Simulation summary

tetragonal Zr₂BiCsO₆ in P4/mmm; MACE-MPA-0+D3(BJ) (machine-learned potential) (remark: without LO-TO splitting); highest-frequency Γ mode without LO–TO splitting 778 cm^-1
orthorhombic VNbN₂ in Pmm2; MACE-MPA-0 (machine-learned potential); lowest zone-centre optic mode frequency (negative when imaginary) 110.6 cm^-1
monoclinic Y₂GeSiO₇ in Cm; r2SCAN meta-GGA; average volume per atom 13.6 A^3/atom
α-AuTi3 in Pm-3m; DFT (PBEsol); ρ_calc 8.713 g/cm3; average distance from each atom to its closest neighbor 2.842 angstrom; lattice parameter a 4.019 angstrom; mean Ti-site bond distance (CN = 12) 2.842 angstrom [observed: a = 4.096 Å (L1_2)]
Ti3ReTe8 in P-6m2, at 0.5 GPa; rev-vdW-DF2; average volume per atom 26.4 A^3/atom
orthorhombic osmium diselenide in Pnnm; HSEsol; calculated smallest valence-to-conduction band gap at the same k-point 1.165 eV
Rb2CdF2Cl2 in P4/mmm, on the lattice of K2CdF2Cl2; PBE0; calculated smallest valence-to-conduction band gap at the same k-point 6.104 eV
hexagonal AuAgBa₂Sb₂ in P6̄m2; DFT-LDA (remark: doubtful); near-Fermi-level density of states (DOS, window half-width ≈ 0.2 eV) 0.056 states/eV per atom
TaHfSe4 in P-6m2; rev-vdW-DF2; E_form -1.02 eV/atom
tetragonal niobium arsenide in I4₁md; DFT (PBEsol); average volume per atom 17.3 A^3/atom [observed: volume = 17.39 Å³/atom (diffraction)]
trigonal InB₅N₆ in P3m1; MACE-MPA-0 (machine-learned potential); elastic stiffness c44 97.08 GPa
orthorhombic VCoO₄ in Cmmm; MACE-MPA-0 (machine-learned potential); bulk modulus K 110 GPa